Simulation summary

[vdW-DF3-opt2] Hf₂NbTc₃ [P4/mmm, #123]: average volume per atom = 16.6 Å³/atom
[r2SCAN] delafossite-type CuTaN₂: average volume per atom = 12.4 Å³/atom [experimental value: volume = 12.38 Å³/atom (293 K, diffraction)]